MACE-MPA-0 (machine-learned potential) run on TaNb2CN2 (P-6m2) (remark: without LO-TO splitting) finished: highest zone-center phonon = 489 cm-1
SevenNet-0+D3(BJ) (machine-learned potential) run on hafnium diselenide, free-standing 2D crystal, biaxially strained in plane by -0.8% (remark: without LO-TO splitting) finished: highest zone-center phonon = 211 cm-1
MACE-MPA-0 (machine-learned potential) run on Mo2CoNi2 (I4mm) (remark: without LO-TO splitting) finished: highest zone-center phonon = 232 cm-1
Stillinger-Weber (force field) run on Cd3Hg3Zn2Se8 (Cmm2), biaxially strained by +2.4% in the (001) plane (remark: without LO-TO splitting) finished: highest zone-center phonon = 291 cm-1
r²SCAN run on GaTe, sheet, +0.75% biaxial strain in its plane (remark: without LO-TO splitting) finished: highest zone-center phonon = 284 cm-1
r²SCAN run on Hg2SnF6 (P-31m) (remark: without LO-TO splitting) finished: highest zone-center phonon = 328 cm-1
PET-OMAD-S (machine-learned potential) run on D022 titanium trialuminide (I4/mmm) (remark: without LO-TO splitting) finished: highest zone-center phonon = 334 cm-1
MACE-MPA-0 (machine-learned potential) run on Ba2RuSnO6 (Fm-3m) (remark: without LO-TO splitting) finished: highest zone-center phonon = 640 cm-1
GGA-PBEsol run on In3AsSb2 (Imm2) (remark: without LO-TO splitting) finished: highest zone-center phonon = 208 cm-1
rVV10 run on TiPBr (P-6m2), biaxially strained by +1.5% in the (0001) plane (remark: without LO-TO splitting) finished: highest zone-center phonon = 412 cm-1
PBE+D3(BJ) run on zinc sulfide (P6422) (remark: without LO-TO splitting) finished: highest zone-center phonon = 335 cm-1 [observed: ZnS (F-43m): highest zone-centre phonon = 277 cm⁻¹ (Raman scattering at room temperature)]
GGA-PBEsol run on gallium(II) sulfide, free-standing 2D crystal (remark: without LO-TO splitting) finished: highest zone-center phonon = 360 cm-1